Computed values

1. Ca2YPt [P2_1/c, #14]: r2SCAN formation energy from the elements -0.67 eV atom⁻¹
2. Zr4Si3Te5 [P-42m]: r²SCAN+D4 formation energy from the elements -0.85 eV atom⁻¹
3. U2N2Te [P-3m1, #164]: r2SCAN formation energy from the elements -1.61 eV atom⁻¹
4. Cs2CdP2O7 [Pnma, #62]: HSE06 formation energy from the elements -2.23 eV atom⁻¹
5. ThOSe (thorium oxyselenide) [P4/nmm, #129]: r2SCAN formation energy from the elements -3.23 eV atom⁻¹
6. TlBiO2Cl2 [Pmma]: optB86b-vdW formation energy from the elements -1.05 eV atom⁻¹
7. CrB-type zirconium monosilicide: r²SCAN+rVV10 formation energy from the elements -1.00 eV atom⁻¹ [measured: ZrSi (FeB type, Pnma): formation enthalpy = -37 kcal/mol (298 K)]
8. CuTaRe2S4 [P-1]: r2SCAN formation energy from the elements -0.67 eV atom⁻¹
9. PtAl [Cmcm]: PBE formation energy from the elements -0.83 eV atom⁻¹ [measured: PtAl (P213): formation enthalpy = -199.9 kJ/mol (quoted from the de Boer and Pretorius compilations)]
10. RbBaNiF7 [Cc, #9]: r²SCAN+U formation energy from the elements -2.70 eV atom⁻¹
11. BaMg(CO3)2 [R-3c]: r2SCAN formation energy from the elements -2.33 eV atom⁻¹ [measured: formation enthalpy = -2351 kJ/mol (298.15 K, temperature dependence of the solubility product)]
12. CdP2H6Br2 [Cmcm, #63]: r²SCAN+D4 formation energy from the elements -0.33 eV atom⁻¹
13. ThClF3 [Pnma, #62]: r²SCAN+rVV10 formation energy from the elements -4.02 eV atom⁻¹
14. GdRhAl4Si2 [P4/mmm, #123]: r2SCAN formation energy from the elements -0.60 eV atom⁻¹
15. AgCd4Te5 [Imm2, #44]: PBE formation energy from the elements -0.34 eV atom⁻¹
16. Ca2LaYNi8 [R3m, #160]: r2SCAN formation energy from the elements -0.23 eV atom⁻¹
17. beta-ZrNiH [Cmcm, #63]: r²SCAN+rVV10 formation energy from the elements -0.47 eV atom⁻¹
18. GeTe3 [C2/m, #12]: r²SCAN+rVV10 formation energy from the elements 0.04 eV atom⁻¹
19. YCu2 [P6/mmm]: r2SCAN formation energy from the elements -0.24 eV atom⁻¹
20. KAlSbH [Pmn2_1, #31]: r²SCAN+rVV10 formation energy from the elements -0.42 eV atom⁻¹
21. CaPd3 [P-4m2, #115]: r2SCAN formation energy from the elements -0.55 eV atom⁻¹
22. BaSrHgF6 [P3m1]: r2SCAN formation energy from the elements -3.32 eV atom⁻¹
23. La2ON [R-3m, #166]: r2SCAN formation energy from the elements -2.38 eV atom⁻¹
24. ZnAl2Te4 [Pc]: r2SCAN formation energy from the elements -0.57 eV atom⁻¹